Calculated properties

HSE06@PBE predicts that lanthanum lutetium oxide (space group P3m1, No. 156) (biaxially strained by -0.8% in the (0001) plane) has a computed band gap of 6.1 eV. When LaLuO3 (Pnma) is measured, the optical gap is 5.6 eV (at an unstated temperature, on a single crystal).
DFT-PBEsol predicts that OsMg2H6 (space group Fm-3m, No. 225) (ε_biax = +2% in the (111) plane, all other strains zero) has a lowest q = 0 optical phonon frequency ν_opt (minus sign if imaginary) of 155.5 cm-1.
DFT-r2SCAN gives La2NiO4 (space group Fmmm) (+4.5% shear strain between [001] and [110]) a magnetic moment of 0.0 Bohr magnetons per atom.
DFT-PBEsol gives VBO3 (space group R-3c) (on the lattice of AlBO3) (remark: doubtful) a maximum spin magnetic moment on a single atom of 1.820 Bohr magnetons.